DFT results

GGA-PBEsol predicts that AgSn2Se3 [Immm] (+1% biaxial strain in the (001) plane) has a volume of 23.8 Å³ per atom.
r²SCAN predicts that YGeTaO$_6$ [P$\bar{3}$1c, No. 163] has a bulk modulus of 173 GPa.
MS0 gives Cd$_3$AlGa$_2$Bi$_3$Te$_3$ [Cm, No. 8] (ordering with Cm symmetry, 56% of pairs unlike) (remark: doubtful: it includes the strain energy of another functional's geometry) an energy relative to the Cm order with 67% unlike pairs of -0.956 meV/atom.
LMBJ gives KGaSiS$_4$ [C2, No. 5] (remark: doubtful) a mean electron mass of 2.75 electron masses.
r²SCAN predicts that Si4CSn3 [Pmm2] (+1% biaxial strain in the (001) plane) has a density of states within about 0.2 eV of the Fermi level of 0.122 states/eV per atom, an energy relative to the unstrained cell of 1.638 meV/atom and a mean in-plane stress, positive in tension of 1.201 GPa.
HSE predicts that CrPtF$_6$ [P$\bar{1}$, No. 2] (spin-restricted) (remark: doubtful: it includes the strain energy of another functional's geometry) has an energy relative to the ferromagnetic start of 2375 meV per Cr atom.
GGA-PBEsol predicts that Hf$_2$ZrN$_2$ [R3m, No. 160] (P = 10 GPa) has a reflectance at 589 nm of 55.64 %, a refractive index at 589 nm of 2.749, an extinction coefficient at 589 nm of 3.276, a refractive index at 193 nm of 2.316 and an extinction coefficient at 193 nm of 1.805.
GGA-PBEsol predicts that MnRu$_3$Co$_2$ [Amm2, No. 38] has a density of 11.18 g/cm³, a mean distance to the nearest neighbour of 2.502 Å, a lattice constant a of 4.069 Å, a lattice constant b of 2.602 Å, a lattice constant c of 13.36 Å and a mean distance from the Ru site to its 8 nearest neighbours of 2.535 Å.
r2SCAN+D3(BJ) gives AlS$_2$ [P$\bar{1}$, No. 2] (fixed GaS$_2$ cell) a bulk modulus of 25 GPa.
LDA predicts that In2SSe2 [Immm] has a density of states within about 0.2 eV of the Fermi level of 0.182 states/eV per atom.
r²SCAN predicts that Nb$_8$Pb [I4/mmm, No. 139] has a density of 9.350 g/cm³, a mean distance to the nearest neighbour of 2.828 Å, a lattice constant a of 9.960 Å, a lattice constant c of 3.403 Å and a mean distance from the Pb site to its 8 nearest neighbours of 2.970 Å.
GGA-PBEsol predicts that LaMn$_2$Si$_2$N [Cmmm, No. 65] has a lattice constant a of 5.583 Å, a lattice constant b of 5.590 Å, a lattice constant c of 5.326 Å, a density of 6.372 g/cm³, a mean distance to the nearest neighbour of 2.240 Å and a shortest distance from N to its first shell of neighbours of 1.975 Å.
r2SCAN+rVV10 predicts that lead metastannate (PbSnO$_3$) [C2/m, No. 12] (biaxially strained by +1.5% in the (001) plane, cell otherwise fixed) has an energy relative to the unstrained cell of 4.245 meV/atom and a mean in-plane stress, positive in tension of 3.184 GPa.
HSE gives TaRuCuPt [Pmmm, No. 47] a density of states within about 0.2 eV of the Fermi level of 0.129 states/eV per atom.
r²SCAN gives Rb$_2$KAu$_3$Bi$_2$ [R$\bar{3}$m, No. 166] (+1.5% shear deformation between [0001] and [11$\bar{2}$0]) (remark: doubtful) a hole mass (harmonic mean over directions) of 0.404 m_e.
MS-B86bl predicts that Ni$_2$Al$_3$ [P6$_3$/mmc, No. 194] (P = 6 GPa) has a density of states within about 0.2 eV of the Fermi level of 0.436 states/eV per atom.
SevenNet-l3i5 (machine-learned potential) predicts that ScNi$_6$Zn [P$\bar{6}$m2, No. 187] has a shear modulus (Hill average) of 48.28 GPa, a Young's modulus (Hill average) of 132.2 GPa, an elastic constant C11 of 221.6 GPa, an elastic constant C12 of 143.6 GPa, an elastic constant C13 of 123.7 GPa and an elastic constant C33 of 289.4 GPa.
r²SCAN predicts that HfVMo$_2$N$_4$ [P3m1, No. 156] (biaxially strained by +0.5% in the (0001) plane) (remark: doubtful: the average over energy may be far from the value at the Fermi level itself, and can even change the other way) has a density of states within about 0.2 eV of the Fermi level of 0.450 states/eV per atom.
BEEF-vdW predicts that CdMg$_5$ [P$\bar{6}$2m, No. 189] has a volume of 22.5 Å³ per atom.
GGA-PBEsol predicts that Chevrel-phase Mo$_3$Te$_4$ (under uniaxial strain of -2% in the [0001] direction) has an energy relative to the unstrained cell of 0.938 meV/atom and a uniaxial stress, positive in tension of -0.598 GPa.
GLLB-SC predicts that Mg$_2$Al$_2$Se$_5$ [P$\bar{3}$m1, No. 164] has a computed band gap of 2.90 eV.
GGA-PBEsol gives HfV3CN2 [Imm2] a computed band gap of 0.00 eV.
BEEF-vdW predicts that C$_{10}$H$_4$Cl$_5$NO$_2$S [P$\bar{1}$, No. 2] (under uniaxial strain of -3% in the [001] direction) has a volume of 16.7 Å³ per atom. Experimentally, unstrained C10H4Cl5NO2S (P-1) has a volume of 15.86 Å³/atom (294 K, diffraction).
PET-OMAD-S (machine-learned potential) gives pyrochlore lanthanum stannate (under uniaxial strain of -2% in the [001] direction) a volume of 14.0 Å³ per atom.
MS-PBEl predicts that AlGa$_2$N$_2$P [Imm2, No. 44] has a hole mass (harmonic mean over directions) of 0.467 m_e.
r2SCAN+D3(BJ) predicts that TaW$_3$SSe$_7$ [P3m1, No. 156] (under uniaxial strain of -0.5% in the [11$\bar{2}$0] direction) has a lattice constant a of 3.319 Å, a lattice constant c of 25.86 Å, a density of 8.892 g/cm³, a mean distance to the nearest neighbour of 2.523 Å, a shortest distance from Ta to its first shell of neighbours of 2.562 Å and a longest distance from Ta to its first shell of neighbours of 2.567 Å.
HSE gives EuCu [P6$_3$/mmc, No. 194] a net moment of 3.62 μB per atom.
GGA-PBEsol gives hemusite (Cu$_6$SnMoS$_8$) (P = 4 GPa) a volume of 18.2 Å³ per atom.
HSEsol gives CrRuIrGa [R3m, No. 160] (under uniaxial strain of +2% in the [1$\bar{1}$00] direction) (remark: doubtful: the result may have an error that comes from the set-up or the analysis) a largest spin moment on one atom of 2.665 μB.
SevenNet-0 (machine-learned potential) gives CsHI$_2$ [I4/mcm, No. 140] a lowest optical phonon at the zone centre (negative if imaginary) of -799.3 cm⁻¹.
HSE gives Y$_2$Ir$_6$B [Fm$\bar{3}$m, No. 225] (biaxially strained by -2% in the (001) plane) a computed band gap of 0.00 eV.
mBEEF gives CrPt [P4/mmm, No. 123] (under uniaxial strain of -3% in the [001] direction) a density of states within about 0.4 eV of the Fermi level of 1.023 states/eV per atom, a largest spin moment on one atom of 2.876 μB, an energy relative to the unstrained cell of 12.26 meV/atom and a uniaxial stress, positive in tension of -8.590 GPa. When unstrained CrPt (CuAuI type, P4/mmm) is measured, the ordered moment is 2.24 μB (for Cr, 300 K, atomically ordered).